{"compound": "Mn2NiZnC", "space_group": "P4/mmm", "system": "spins 120° spiral", "method": "AM05", "maximum local spin moment [Bohr magnetons]": 1.689}
{"compound": "Fe3AlGe2", "space_group": "#191", "system": "AFM, alternating (0001) planes", "method": "PBEsol", "theoretical energy gap [eV]": 0.00}
{"compound": "Al4B3N6P", "space_group": "#160", "method": "r2SCAN", "harmonic mean of the directional hole effective masses [m₀]": 0.368}
{"compound": "β-AgAlO2", "system": "ε_[010] = +1.5%, uniaxial", "method": "PBEsol", "median energy of optical transitions [eV]": 6.950, "total energy per atom referenced to zero strain [meV/atom]": 0.824, "uniaxial stress (+ tensile, − compressive) [GPa]": 1.441}
{"compound": "Fe13Ge3", "space_group": "#221", "method": "HSE06", "magnetic moment [μB per atom]": 2.21}
{"compound": "Au6Si", "space_group": "#123", "method": "HSE06", "mean atomic volume [A^3/atom]": 17.7}
{"compound": "Ni5Ag3", "space_group": "#25", "method": "OFR2", "magnetic moment [μB per atom]": 0.31}
{"compound": "Pb6SSeTe4", "space_group": "#8", "system": "under biaxial strain of -3% in the (100) plane, other dimensions fixed", "method": "WC", "theoretical lowest direct bandgap [eV]": 0.351}
{"compound": "Pb5S2Se2Te", "space_group": "#12", "system": "uniaxial [010] strain of -2.25%, laterally clamped", "method": "evGW0@r2SCAN", "theoretical energy gap [eV]": 0.66}
{"compound": "Yb4P2O", "space_group": "#139", "method": "PBEsol", "remark": "doubtful", "ε_s": 33.7}
{"compound": "Sc5RhAu4", "space_group": "#123", "method": "SCAN+rVV10", "mean atomic volume [A^3/atom]": 18.3}
{"compound": "Mn2ZnGa", "space_group": "#139", "method": "PET-OMat-S (machine-learned potential)", "Voigt–Reuss–Hill shear modulus [GPa]": 39.51, "modulus of elasticity (Hill average) [GPa]": 103.3, "max. Γ phonon freq. (computed cell) [cm-1]": 262.3, "Poisson's ratio (Hill)": 0.307}
{"compound": "Ba4Pd4Li3AuZn4", "space_group": "R3m", "method": "r2SCAN", "mass density [g/cm3]": 6.163, "mean distance to the closest neighbouring atom [Å]": 2.738, "unit-cell edge length a [Å]": 9.007, "c [Å]": 16.73, "⟨d_NN⟩ (Au site, 6-fold coordination) [Å]": 2.766}
{"compound": "B-Ta2O5", "space_group": "#15", "system": "(001) biaxial strain, ε = +1%", "method": "HSE06", "theoretical energy gap [eV]": 4.59, "measured": "unstrained Ta2O5 (Amm2): band gap = 4.0 eV (powder, diffuse reflectance)"}
{"compound": "LuNbO4", "space_group": "#141", "method": "LDA", "theoretical energy gap [eV]": 4.03}
{"compound": "B4SbAsP2", "space_group": "Pm", "method": "MACE-MPA-0 (machine-learned potential)", "mean atomic volume [A^3/atom]": 13.9}
{"compound": "Cd7Al", "space_group": "Fm-3m", "method": "r2SCAN", "mean atomic volume [A^3/atom]": 21.2}
{"compound": "Au6ZnGa", "space_group": "#47", "method": "PBEsol", "electronic density of states near the Fermi level (within about 0.4 eV) [states/eV per atom]": 0.285, "E − E(Fmmm ordering) [meV/atom]": 0.543}
{"compound": "BaMgCu2P2", "space_group": "#164", "system": "(10-10) biaxial strain, ε = -1.5%", "method": "PBEsol", "electronic density of states near the Fermi level (within about 0.2 eV) [states/eV per atom]": 0.098, "total energy per atom referenced to zero strain [meV/atom]": 3.755, "average in-plane stress (tensile positive) [GPa]": -2.174}
{"compound": "Na2SiSe3", "space_group": "#36", "method": "EV93", "average high-frequency dielectric constant": 4.087, "static refractive index n(0) averaged over directions": 2.022}
{"compound": "Li2Al2SeTe3", "space_group": "C2", "method": "SG4", "theoretical lowest direct bandgap [eV]": 2.189}
{"compound": "InAl3N2As2", "space_group": "#160", "method": "vdW-DF2", "electronic density of states near the Fermi level (within about 0.2 eV) [states/eV per atom]": 0.104}
{"compound": "Mn3GeTe4", "space_group": "#121", "method": "PBEsol", "remark": "not the ground state", "magnetic moment [μB per atom]": 1.71}
{"compound": "Zr5Ga6", "space_group": "#65", "method": "PBEsol", "electronic density of states near the Fermi level (within about 0.4 eV) [states/eV per atom]": 0.585}